DFT results

1. PbCdTe2 (R-3m): PBE lattice constant a 4.480 Å, lattice constant c 21.87 Å, density 7.532 g/cm³, mean distance to the nearest neighbour 3.121 Å, shortest distance from Pb to its first shell of neighbours 3.259 Å, longest distance from Pb to its first shell of neighbours 3.259 Å
2. monoclinic PbCd3Se4 (Cm, #8), -2.4% biaxial strain parallel to (100): LDA lattice constant a 15.18 Å, lattice constant b 4.232 Å, lattice constant c 6.813 Å, density 6.725 g/cm³, mean distance to the nearest neighbour 2.614 Å, shortest distance from Cd to its first shell of neighbours 2.543 Å
3. RuCo2NiSi8 (Cm): PBE lattice constant a 12.83 Å, lattice constant b 3.816 Å, lattice constant c 6.709 Å, density 5.149 g/cm³, mean distance to the nearest neighbour 2.328 Å, β of the conventional cell 99.42 °
4. monoclinic PdAg3Cu2Sn2 (Pm, #6), -0.5% biaxial strain parallel to (100): PBEsol lattice constant a 4.936 Å, lattice constant b 4.523 Å, lattice constant c 5.833 Å, density 10.13 g/cm³, mean distance to the nearest neighbour 2.748 Å, shortest distance from Pd to its first shell of neighbours 2.708 Å
5. orthorhombic Sr2Si (Pnma, #62): PBEsol lattice constant a 7.970 Å, lattice constant b 5.092 Å, lattice constant c 9.486 Å, density 3.508 g/cm³, mean distance to the nearest neighbour 3.167 Å [expt.: a = 8.11, b = 5.15, c = 9.54 Å (diffraction, on the paper's own axes)]
6. hedenbergite (CaFeSi2O6): PBE+U lattice constant a 9.961 Å, lattice constant b 9.150 Å, lattice constant c 5.331 Å, β of the conventional cell 105.2 ° [expt.: a = 9.843, b = 9.007, c = 5.24 Å (1.4 K, powder neutron diffraction, on the paper's own axes)]
7. WP2 (Cmc21), -2.4% uniaxial strain along [100]: LDA lattice constant a 3.058 Å, lattice constant b 11.13 Å, lattice constant c 4.970 Å, density 9.654 g/cm³, mean distance to the nearest neighbour 2.254 Å, shortest distance from W to its first shell of neighbours 2.450 Å [expt.: WP2 (orthorhombic Cmc2_1, Cmc21): a = 3.164, c = 4.98 Å (powder X-ray diffraction, on the paper's own axes); unstrained WP2 (MoP2 type, Cmc21): density = 9.17 g/cm³]
8. Mn4Al13Ge4 (F-43m): PBE lattice constant a 10.96 Å
9. hexagonal HfCo6Ge6 (P6/mmm, #191): PBE lattice constant a 5.058 Å, lattice constant c 7.782 Å, density 9.322 g/cm³, mean distance to the nearest neighbour 2.456 Å
10. orthorhombic MgZn4O5 (Imm2, #44): r²SCAN lattice constant a 3.231 Å, lattice constant b 16.12 Å, lattice constant c 4.550 Å, density 5.126 g/cm³, mean distance to the nearest neighbour 1.969 Å, shortest distance from O to its first shell of neighbours 1.957 Å
11. trigonal Co2Ni6Si3Ge (P3m1, #156), at 5 GPa: PBEsol lattice constant a 3.862 Å, lattice constant c 9.770 Å, density 8.249 g/cm³, mean distance to the nearest neighbour 2.294 Å, shortest distance from Si to its first shell of neighbours 2.232 Å, longest distance from Si to its first shell of neighbours 2.570 Å
12. cubic Rb2AuGaCl6 (Fm-3m, #225): PBEsol lattice constant a 10.05 Å, density 4.257 g/cm³, mean distance to the nearest neighbour 2.651 Å